Simulation summary

We ran r2SCAN+U on CuCoScF7 (C222_1) and found that its volume is 12.2 Å³/atom.
We ran DFT-r2SCAN on Ba2Nd2Cu2Ti2O11 (P4/mmm) and found that its volume is 12.7 Å³/atom. Measurements on it find a volume of 12.70 Å³/atom (diffraction).
When MnCo2Al2B (P6_3/mmc) is calculated with DFT-r2SCAN, the volume is 11.4 Å³/atom.
When Si3As2Se3 (P-1) is calculated with r2SCAN+rVV10, the volume is 25.1 Å³/atom.
We ran HSEsol on BaAuP (P6_3/mmc) and found that its volume is 24.8 Å³/atom.
When Mo2MnB2 (P4/mbm) is calculated with r2SCAN+rVV10, the volume is 10.6 Å³/atom.
We ran DFT-r2SCAN on K3Na3Ba2Sr4Ir18Ge18 (Cmm2) and found that its volume is 20.8 Å³/atom.
When FeCoB (Fmmm) is calculated with DFT-PBEsol, the volume is 8.5 Å³/atom.
When CaSeO4 (Imma) is calculated with DFT-r2SCAN, the volume is 13.8 Å³/atom.
When CrRuP (Pnma) is calculated with DFT-r2SCAN, the volume is 13.3 Å³/atom.
When InWO3 (P-1) (no spin) is calculated with DFT-r2SCAN, the volume is 13.3 Å³/atom.
When WNF (P4/nmm) is calculated with DFT-r2SCAN, the volume is 14.3 Å³/atom.
When La3Au5Si2 (P2_1/c) is calculated with DFT-r2SCAN, the volume is 23.1 Å³/atom.
We ran r2SCAN+rVV10 on Ta2Ni5Ir2Se (P4/nmm) (no spin) and found that its volume is 14.0 Å³/atom.
When MnS2 (P4_2/nmc) is calculated with r2SCAN+rVV10, the volume is 20.9 Å³/atom. In experiments on MnS2 (Pa-3), the volume is 18.76 Å³/atom (diffraction).
We ran DFT-r2SCAN on SnSi6 (C2/m) and found that its volume is 21.8 Å³/atom.
We ran DFT-r2SCAN on SrO (P6_3/mmc) and found that its volume is 20.3 Å³/atom. In the lab, SrO (Fm-3m) shows a volume of 17.19 Å³/atom (298 K, diffraction).
We ran DFT-r2SCAN on MoRh7 (P-6m2) and found that its volume is 13.9 Å³/atom.
We ran DFT-r2SCAN on Ca3TeSe2 (P-3m1) and found that its volume is 28.1 Å³/atom.
We ran DFT-r2SCAN on ThMn2GaSi (I4mm) and found that its volume is 18.5 Å³/atom.
When FeGaB (Pnma) is calculated with DFT-r2SCAN, the volume is 10.2 Å³/atom.
We ran DFT-r2SCAN on Cu7MgRh6O14 (P-1) and found that its volume is 11.7 Å³/atom.
When ZrSbAs (P2/m) is calculated with DFT-r2SCAN, the volume is 24.9 Å³/atom.
When Ta2MoO7 (C2/c) is calculated with r2SCAN+U+rVV10, the volume is 11.7 Å³/atom.
When Sr5P2O2 (Cmmm) is calculated with DFT-r2SCAN, the volume is 24.7 Å³/atom.
We ran DFT-r2SCAN on α-NaAlH4 and found that its volume is 11.3 Å³/atom. In experiments on it, the volume is 11.92 Å³/atom (diffraction).
We ran DFT-r2SCAN on Zr3BN5 (P2/m) and found that its volume is 11.9 Å³/atom.
We ran DFT-r2SCAN on Mn7B3 (P6_3mc) and found that its volume is 10.5 Å³/atom.
We ran r2SCAN+U on CuBe2O3 (P42/mmc) and found that its volume is 8.1 Å³/atom.
We ran DFT-r2SCAN on SrTa2H7 (Fd-3m) and found that its volume is 9.2 Å³/atom.
We ran DFT-r2SCAN on Y2Si (Pnma) (no spin) and found that its volume is 25.3 Å³/atom.
When AlGeBi (Pm) is calculated with r2SCAN+rVV10, the volume is 25.1 Å³/atom.